Calculated properties

Task: estimate the DFT (r2SCAN) result for CrRe3B2 (Fmm2).
Answer: formation energy from the elements -0.25 eV per atom

Task: estimate the DFT (r2SCAN) result for U2Rh3Si5 (Ibam).
Answer: largest local moment 2.27 μB, saturation magnetic polarisation J_s 0.00 T, absolute value of the spin polarization at E_F 0.0 % and ferromagnetic stabilization energy relative to the lowest competing magnetic order -44 meV per magnetic atom

Q: What does DFT (r2SCAN) give for RbNaFe2O4 (Pc)?
A: The crystal density is 3.77 g/cc, the energy relative to competing phases is 36 meV atom⁻¹ and the cohesive energy is 4.57 eV per atom.

Q: What does r²SCAN+rVV10 give for gallium(II) sulfide (R-3m)?
A: The mean atomic volume is 21.6 Å3/atom.
In experiments on GaS (P63/mmc), the volume is 21.57 Å³/atom (diffraction).

Task: estimate the DFT (r2SCAN) result for TiGa2 (Cmmm).
Answer: crystal density 6.72 g/cc, energy relative to competing phases -23 meV atom⁻¹, cohesive energy 3.93 eV per atom and density of states at the Fermi level 0.36 per eV per atom

Q: What does DFT (PBE) give for kieserite-type CoSO4·H2O?
A: The crystal density is 3.11 g/cc, the energy relative to competing phases is -13 meV atom⁻¹ and the cohesive energy is 4.25 eV per atom.
Measurements on it find a density of 3.08 g/cm³.

Q: What does r²SCAN+rVV10 give for Sr2Mn3P3F (P4/nmm)?
A: The mean atomic volume is 18.8 Å3/atom.

Q: What does DFT (r2SCAN) give for NaCu3S3 (P-31m)?
A: The crystal density is 4.09 g/cc, the energy relative to competing phases is 29 meV atom⁻¹, the cohesive energy is 3.60 eV per atom and the density of states at the Fermi level is 0.79 per eV per atom.

Task: estimate the DFT (r2SCAN) result for melilite-type Ba2CuGe2O7 (remark: the magnetic order is undecided).
Answer: largest local moment 0.68 μB, saturation magnetic polarisation J_s 0.00 T and ferromagnetic stabilization energy relative to the lowest competing magnetic order -3 meV per magnetic atom

Task: estimate the DFT (r2SCAN) result for CsCuF6 (R-3).
Answer: crystal density 3.94 g/cc, energy relative to competing phases 30 meV atom⁻¹ and cohesive energy 2.88 eV per atom

Task: estimate the hybrid DFT (HSE06) result for KPrSiSe4 (P21) (remark: 4f levels left out).
Answer: calculated bandgap energy 3.04 eV

Task: estimate the DFT (r2SCAN) result for Fe2NiPt (P4/mmm).
Answer: formation energy from the elements -0.25 eV per atom

Q: What does DFT (PBE) give for KNa5O3 (P3m1)?
A: The elastic shear modulus is 20 GPa and the Young modulus is 48 GPa.

Task: estimate the DFT (PBE) result for UReB3 (P63/mmc).
Answer: formation energy from the elements -0.56 eV per atom

Q: What does DFT (r2SCAN) give for YbIrSb (Pnma)?
A: The mean atomic volume is 21.0 Å3/atom.

Task: estimate the HSEsol result for SrZnI4 (I41/a).
Answer: mean atomic volume 36.8 Å3/atom

Q: What does r²SCAN+D4 give for CCl4 (P21/c)?
A: The formation energy from the elements is -0.29 eV per atom.

Q: What does r²SCAN+rVV10 give for TiTa4C5 (I4/m)?
A: The total magnetic moment per atom is 0.00 Bohr magnetons per atom.

Q: What does r²SCAN+U+rVV10 give for Mn9Al2Si8O24(OH)8 (P-1)?
A: The crystal density is 3.53 g/cc and the energy relative to competing phases is -5 meV atom⁻¹.
As measured, it has a density of 3.48 g/cm³ (akatoreite, measured specific gravity).

Q: What does r²SCAN+rVV10 give for LiSi2BO6 (C2/c)?
A: The crystal density is 2.59 g/cc, the energy relative to competing phases is 19 meV atom⁻¹ and the cohesive energy is 6.33 eV per atom.

Task: estimate the r²SCAN+U result for PbMnCl6 (R-3).
Answer: calculated bandgap energy 0.67 eV

Task: estimate the DFT (PBE) result for low-temperature Mn4Al11.
Answer: mean atomic volume 14.1 Å3/atom
When it is measured, the volume is 14.45 Å³/atom (diffraction).

Q: What does r²SCAN+U give for NaMnVO4 (Cmcm)?
A: The crystal density is 3.68 g/cc and the energy relative to competing phases is -11 meV atom⁻¹.

Q: What does hybrid DFT (HSE06) give for c-titanium(IV) sulfide?
A: The calculated direct gap E_g^dir is 0.24 eV, the crystal density is 3.17 g/cc and the energy relative to competing phases is 28 meV atom⁻¹.
When TiS2 (P-3m1) is measured, the density is 3.28 g/cm³.

Q: What does DFT (PBE) give for TaNiAl (F-43m)?
A: The crystal density is 9.20 g/cc, the energy relative to competing phases is 105 meV atom⁻¹ and the cohesive energy is 5.79 eV per atom.

Task: estimate the DFT (PBE) result for tetragonal antiperovskite Mn3GeN.
Answer: calculated bandgap energy 0.00 eV

Task: estimate the hybrid DFT (HSE06) result for AgBaYTe3 (Cmcm).
Answer: calculated bandgap energy 1.41 eV

Q: What does HSEsol give for ordered AlSb0.5As0.5 (P-4m2)?
A: The formation energy from the elements is -0.40 eV per atom.

Q: What does DFT (r2SCAN) give for BaRu2Sn2 (Fddd)?
A: The crystal density is 7.59 g/cc, the energy relative to competing phases is 150 meV atom⁻¹, the cohesive energy is 4.50 eV per atom and the density of states at the Fermi level is 0.12 per eV per atom.

Task: estimate the DFT (r2SCAN) result for KNb2CTe2 (P-3m1).
Answer: elastic shear modulus 39 GPa and Young modulus 101 GPa

Task: estimate the DFT (r2SCAN) result for CsMgH3 (R-3m).
Answer: crystal density 3.20 g/cc, energy relative to competing phases -1 meV atom⁻¹ and cohesive energy 2.21 eV per atom

Task: estimate the r²SCAN+rVV10 result for CsMgScSe2S (Cmcm).
Answer: formation energy from the elements -1.79 eV per atom